{"formula": "ScCu2GaO4", "sg": "P-3m1", "xc": "SevenNet-l3i5+D3(BJ) (machine-learned potential)", "remark": "without LO-TO splitting", "highest-frequency Γ mode without LO–TO splitting [cm-1]": 748}
{"formula": "LiBiBr4", "case": "sheet, +1% biaxial strain in its plane", "xc": "GLLB-SC", "remark": "doubtful", "directionally averaged hole effective mass (harmonic mean) [mₑ]": 1.089}
{"formula": "Ba2LaTaO6", "sg": "R-3", "case": "-1% biaxial strain parallel to (0001)", "xc": "PBEsol", "lattice parameter a [Å]": 6.076, "c-axis lattice parameter [Å]": 14.87, "crystal density [g/cc]": 7.239, "mean nearest-neighbour distance [Å]": 2.169, "shortest Ba–X distance (X in the first shell) [Å]": 2.672, "longest Ba bond length in the first coordination shell [Å]": 3.101}
{"formula": "InGaSe3", "case": "sheet, +2% uniaxial strain in its plane, at right angles to a shortest lattice vector", "xc": "LDA", "remark": "doubtful", "valence band maximum below the vacuum level [eV]": 6.35}
{"formula": "BaSr2Ti3O9", "sg": "P-3m1", "case": "-0.5% biaxial strain parallel to (0001)", "xc": "rigid-ion Morse (force field)", "volume per atom [Å³/atom]": 12.2}
{"formula": "Cu4Mg4AsP3", "sg": "P-43m", "xc": "MACE-MPA-0 (machine-learned potential)", "VRH shear modulus G [GPa]": 29.35, "modulus of elasticity (Hill average) [GPa]": 78.23, "elastic constant C11 [GPa]": 106.4, "elastic constant C12 [GPa]": 63.55, "elastic constant C44 [GPa]": 36.24}
{"formula": "GaAlNP", "sg": "P3m1", "case": "-1% uniaxial strain along [11-20]", "xc": "PBEsol", "volume per atom [Å³/atom]": 15.4}
{"formula": "orthorhombic perovskite CdSnO3", "case": "uniaxial strain ∥ [010]: +2.25%", "xc": "mBJ", "computed E_gap [eV]": 2.68, "measured": "unstrained CdSnO3 (Pnma): optical gap 3.0 eV (at an unstated temperature)"}
{"formula": "HfNb2TiC4", "sg": "R3m", "xc": "PET-OMat-S (machine-learned potential)", "incompressibility [GPa]": 259}
{"formula": "InGaS2", "sg": "R3m", "xc": "LDA", "m_e* [mₑ]": 0.14}
{"formula": "Ag5PS4Cl2", "sg": "Amm2", "case": "uniaxial strain ∥ [001]: +1%", "xc": "PBEsol", "remark": "doubtful", "directionally averaged hole effective mass (harmonic mean) [mₑ]": 1.441}
{"formula": "InAl2P3", "sg": "P3m1", "case": "-3.6% biaxial strain in the (0001) plane", "xc": "r2SCAN", "volume per atom [Å³/atom]": 21.0}
{"formula": "h-BN", "sg": "P63/mmc", "case": "-0.8% uniaxial strain along [1-100]", "xc": "LDA", "m_e* [mₑ]": 0.51}
{"formula": "TiSn2Se6", "sg": "R-3", "case": "-1% biaxial strain parallel to (0001)", "xc": "PBE+D3(BJ)", "perpendicular strain ε_⊥ along the (0001) normal [%]": 1.290}
{"formula": "SiO2", "sg": "Cc", "case": "-3% uniaxial strain along [100]", "xc": "PBE+D3", "m_e* [mₑ]": 0.79, "measured": "SiO2 (amorphous): electron mass 0.5 m_e (film, tunnelling effective mass, thermally grown thin oxide, Fowler-Nordheim tunnelling)"}
{"formula": "ilmenite-type ZnSiO3", "sg": "R-3", "xc": "PBEsol", "crystal density [g/cc]": 5.189, "mean nearest-neighbour distance [Å]": 1.823, "lattice parameter a [Å]": 4.775, "c-axis lattice parameter [Å]": 13.76, "shortest interatomic distance involving Zn [Å]": 1.976, "measured": "density 5.253 g/cm³ (ilmenite, X-ray density, powder X-ray diffraction), a = 4.746, c = 13.757 Å (ilmenite)"}
{"formula": "GaAl3As4", "sg": "Amm2", "case": "uniaxial strain ∥ [100]: +1.5%", "xc": "PBEsol", "longest Ga bond length in the first coordination shell [Å]": 2.470, "mean strain normal to the load axis [%]": -0.377}
{"formula": "NbWS2Se2", "sg": "P-6m2", "case": "P = 1 GPa", "xc": "rVV10", "average DOS within approximately ±0.2 eV of the Fermi level [states/eV per atom]": 0.492}
{"formula": "protoenstatite (MgSiO3)", "xc": "rigid-ion Morse (force field)", "volume per atom [Å³/atom]": 11.0, "measured": "volume 10.76 Å³/atom (298 K, diffraction)"}
{"formula": "wurtzite CdS", "sg": "P63mc", "xc": "mBJ", "directionally averaged hole effective mass (harmonic mean) [mₑ]": 0.585, "measured": "hole mass 0.8 m_e (wurtzite)"}
{"formula": "TlInClBr", "sg": "P4mm", "case": "uniaxial strain ∥ [001]: -1%", "xc": "LDA", "m_e* [mₑ]": 0.15}
{"formula": "LiO", "sg": "P42/mmc", "xc": "PBEsol", "heat of formation [eV/atom]": -1.17, "measured": "Li2O2 (P63/mmc): formation enthalpy -636 kJ/mol (298 K)"}
{"formula": "D03 Cu3Sn", "xc": "PBEsol", "heat of formation [eV/atom]": 0.03, "measured": "Cu3Sn (ε): formation enthalpy -30 kJ/mol"}
{"formula": "Pt8In2P", "sg": "P4/mmm", "xc": "PET-OMAD-S (machine-learned potential)", "remark": "without LO-TO splitting", "highest-frequency Γ mode without LO–TO splitting [cm-1]": 332}